- InCu₃Mg₂ (Cmmm, no. 65): PBEsol mass per unit volume 6.386 g/cm³, ⟨dNN⟩ 2.687 Å, lattice constant a 4.286 Å, unit-cell parameter b 12.84 Å, lattice constant c 3.347 Å, average distance from the Cu site to its 8 nearest neighbors 2.718 Å
- pyrochlore Sn₂Lu₂O₇: optB88-vdW (remark: doubtful: it includes the strain energy of another functional's geometry) ΔHf -2.83 eV/atom
- WNiGa (P-62m): r2SCAN near-Fermi-level density of states (DOS, window half-width ≈ 0.2 eV) 1.001 states/eV per atom
- VIr (Pm-3m): MS1 ΔHf -0.35 eV/atom
- AgCuSO₄ (I4̄, no. 82): PBEsol (remark: doubtful: the cell is unstable against strain in DFT) elastic stiffness constant C11 31.79 GPa, elastic stiffness constant C12 185.3 GPa, elastic stiffness constant C13 47.55 GPa, elastic stiffness constant C33 46.70 GPa, elastic stiffness constant C44 18.22 GPa
- Sn₂Ir₃CoSc₆ (I4mm, no. 107): HSE06 (remark: doubtful) volume 18.7 A^3/atom
- Rb2V2Br5Cl (Amm2): r2SCAN (remark: not the ground state; without LO-TO splitting) top zone-centre optical mode 293 1/cm
- RuRh2Pt (I-4m2): MS0 volume 13.8 A^3/atom
- Bi₂AlIn (R3m, no. 160): HSE06 theoretical VBM–CBM gap 0.00 eV
- CrBaO₃ (Pm3̄m, no. 221), same cell size and shape as BaMoO₃: r²SCAN+SOC magnetization M 0.40 Bohr magnetons per atom
- stannite Cu2ZnGeS4 (I-42m): LDA volume 17.7 A^3/atom
- ZrY₃O (Pm3̄m, no. 221): PBEsol direction-averaged ωp 3.494 eV, (ρλ)_avg over directions 12.79 10⁻¹⁶ Ω m², polycrystalline Poisson's ratio ν (Hill average) 0.292, longitudinal wave speed cL in a polycrystal 4.824 km/s, S-wave velocity of the polycrystalline material 2.615 km/s, elastic Debye temperature θD 311.2 K
- Ir₂MoTi₃ (Cmmm, no. 65), -1% equibiaxial strain in (001): HSE06 (remark: without LO-TO splitting) top zone-centre optical mode 315 1/cm
- ZrSn₃Se₈ (P3̄m1, no. 164): DD-r²SCANH theoretical minimum direct band gap 1.711 eV
- Y3AlGeO8 (Cm): MACE-MPA-0+D3(BJ) (machine-learned potential) (remark: without LO-TO splitting) top zone-centre optical mode 706 1/cm
- L12 Mn₃Ge (Pm3̄m, no. 221), +1% equibiaxial strain in (001): optB86b-vdW near-Fermi-level density of states (DOS, window half-width ≈ 0.2 eV) 1.178 states/eV per atom, average Fermi velocity 1.837 10⁵ m/s, spin polarisation near the Fermi level 55.67 %, maximum local spin moment 1.695 Bohr magnetons, E_strained − E_unstrained 0.496 meV/atom, mean in-plane stress σ∥ (positive = tensile) 0.704 GPa [observed: unstrained Mn3Ge (Pm-3m): ordered moment = 0.87 μB (powder, for Mn, saturation magnetisation per Mn)]
- Zn₄SSe₂Te (Pmm2, no. 25), applied [100]–[010] shear of +2.4%: PBEsol softest optical mode frequency at q = 0 (negative if unstable) 49.91 1/cm
- Al₃MoTi₂ (P2/m, no. 10): PBEsol theoretical VBM–CBM gap 0.00 eV
- TaTl₂KO₄ (Cm, no. 8): HSE06 softest optical mode frequency at q = 0 (negative if unstable) 26.79 1/cm
- Sr3W2O9 (R-3m): r2SCAN highest Gamma-point phonon wavenumber of the calculated cell 902.7 1/cm
- Pd₃Nb₂ (Immm, no. 71), uniaxial [010] strain of +3%, laterally clamped: MACE-MPA-0 (machine-learned potential) (remark: without LO-TO splitting) top zone-centre optical mode 170 1/cm
- β1-Cu3Al (Fm-3m): PBEsol+D3(BJ) volume 11.5 A^3/atom
- BaSb2O4 (R-3m): r²SCAN+D4 harmonic average of the effective mass of holes over crystal directions 1.548 mₑ
- Ba2LuSbO6 (Fm-3m): HSE06+BSE BSE refractive index at 589 nm 2.091